Simulation summary

When a sheet of InAt3 in C2/m (1 layer) is calculated with DFT (LDA), the electron band mass is 1.04 m₀.
When the Cd_{Ag} defect in Al₅Ag₂Sr in Immm, No. 71 (1 in every 8 substituted) is calculated with r2SCAN+SOC, the average DOS within approximately ±0.4 eV of the Fermi level is 0.279 states/eV per atom.
We ran DFT-HSE06 on the Au_{Mg} defect in magnesium peroxide in Pa-3, No. 205 (1 in every 16 substituted) (remark: doubtful: it includes the strain energy of another functional's geometry) and found that its substitution energy is 8.21 eV.
When Fe₄AsPO₁₁ in P1, No. 1 is calculated with SevenNet-l3i5 (machine-learned potential) (remark: not the ground state), the polycrystalline shear wave velocity is 3.583 km s⁻¹ and the θ_D^el is 527.1 K.
We ran DFT-r2SCAN on Fe2O3 in R-3c (remark: doubtful) and found that its spin polarisation near the Fermi level is -97.53 %.
We ran DFT-r2SCAN on a (10-11) slab of Cu₂Pt₂Co in R-3m, No. 166 (film thickness 6.9 Å) and found that its work function φ is 5.01 eV.
When the neutral Snᵢ defect in Sn₄AsTe₂S in P2/m, No. 10 (cell size N_atoms = 32) is calculated with HSEsol, the average DOS within approximately ±0.4 eV of the Fermi level is 0.224 states/eV per atom.
We ran DFT-r2SCAN on a (10-11) slab of yttrium disilicide in P6/mmm, No. 191 (film thickness 10.4 Å) and found that its work function φ is 4.00 eV. When YSi2 (phase not stated) is measured, the work function is 3.26 eV.
We ran optB88-vdW on the Lu_{La} defect in ZnIrYLa in F-43m, No. 216 (1 in every 8 substituted) and found that its average DOS within approximately ±0.4 eV of the Fermi level is 0.581 states/eV per atom.
When the Se_{O} defect in a sheet of Ge₂O₃ (1 in every 18 substituted) is calculated with DFT-PBEsol (remark: doubtful), the E_vac − E_VBM is 5.70 eV.
When a (100) slab of AlAuTa₂ in I4/mmm, No. 139 (film thickness 7.8 Å) is calculated with DFT-r2SCAN, the surface energy γ is 2.31 J/m2.
We ran WC on AgMn₂Hf₃ in P4/mmm, No. 123 (remark: doubtful: it includes the strain energy of another functional's geometry) and found that its formation enthalpy is -0.15 eV/atom.
We ran DFT-r2SCAN on a (100) thin film of Au₃Lu (thickness: approx. 7 Å) and found that its work function φ is 4.27 eV.
When Si₂CSn in Fmm2, No. 42 is calculated with DFT-HSE06 (remark: doubtful), the electron band mass is 0.19 m₀.
When a (100) slab of GaIn₄P₅ in I-4m2, No. 119 (film thickness 6.1 Å) is calculated with DFT-PBEsol, the surface energy γ is 0.76 J/m2.
When Ca2Au4SO7 in P1 (close pair) is calculated with DFT-HSE06, the lattice parameter a is 6.714 Å, the b is 6.748 Å, the unit-cell edge length c is 8.825 Å and the shortest S···S pair distance d_min is 2.847 Å.
We ran DFT-r2SCAN on Sc₂Y₂La₂O₉ in Cm, No. 8 and found that its lattice parameter a is 18.28 Å, its b is 3.886 Å and its unit-cell edge length c is 6.164 Å.
When the Pb_{Ga} defect (site 2 of 3) in AlGaO₃ in Cm, No. 8 (1 in every 9 substituted) is calculated with r2SCANh, the calculated largest E_g near the Fermi energy is 2.005 eV, the calculated occupied-unoccupied gap is 0.852 eV, the net magnetic moment of the simulation cell (spin only) is 1 μB and the highest spin moment of any atom is 0.224 μB. As measured, AlGaO3 (alloy, R-3c) has a band gap of 6.45 eV (film, XPS energy-loss onset).
We ran r2SCAN+SOC on MoTa₃ in P-1, No. 2 and found that its average DOS within approximately ±0.4 eV of the Fermi level is 1.006 states/eV per atom.
When Mg2Pd4Pt2B in I4/mmm is calculated with sX-LDA, the average DOS within approximately ±0.4 eV of the Fermi level is 0.167 states/eV per atom.
When MgSrO₂ in P3₁21, No. 152 is calculated with LAK, the electron band mass is 0.42 m₀.
When a (11-20) slab of SrBaF₂ in R-3m, No. 166 (film thickness 8.8 Å) is calculated with DFT-PBEsol, the work function φ is 2.22 eV.
We ran DFT-r2SCAN on a (001) slab of ReNaF₆ in Fm-3m, No. 225 (film thickness 4.2 Å) and found that its surface energy γ is 0.11 J/m2.
We ran DFT-HSE06 on a (100) slab of FeRuTi₆ in I4/mmm, No. 139 (film thickness 6.3 Å) (remark: doubtful: it includes the strain energy of another functional's geometry) and found that its surface energy γ is 2.22 J/m2.
When S substituting for Se in Zr5Sb3Se in P63/mcm (1 in 4) is calculated with DFT-HSE06, the substitution energy is -0.97 eV.
When the (100) surface of Ga5P2As2Sb in C2 (17.9 Å film) is calculated with DFT-PBEsol, the E_vac − E_VBM is 4.80 eV.
When the neutral V_{S} defect (next to 4 Cd) in Cd₅MgS₂Se₄ in R3, No. 146 (vs. pure elements, 24 atoms/cell) is calculated with vdW-DF2 (remark: doubtful: it includes the strain energy of another functional's geometry), the formation energy is 1.85 eV.
We ran DFT-HSE06 on the (110) surface of Sc3GaO in Cmcm (6.4 Å film) (remark: doubtful: it includes the strain energy of another functional's geometry) and found that its surface energy γ is 1.42 J/m2.
We ran PET-OMat-S (machine-learned potential) on Hf4TiN5 in I4/m and found that its formation enthalpy is -1.80 eV/atom.
When the Co_{Zn} defect (6-fold site) in ordered inverse spinel zinc orthotitanate (1 in every 8 substituted) is calculated with vdW-DF2, the net magnetic moment of the simulation cell (spin only) is 3 μB and the highest spin moment of any atom is 2.511 μB.
When a (010) slab of AuInAs₂ in C2/m, No. 12 (film thickness 3.7 Å) is calculated with DFT-HSE06 (remark: doubtful: it includes the strain energy of another functional's geometry), the surface energy γ is 0.44 J/m2.
When CoHfSi in Pnma, No. 62 is calculated with PBEsol+DMFT, the largest lasting magnetic moment of any d shell in the paramagnetic regime is 0.173 μB and the maximum instantaneous local moment of a d shell is 1.405 μB.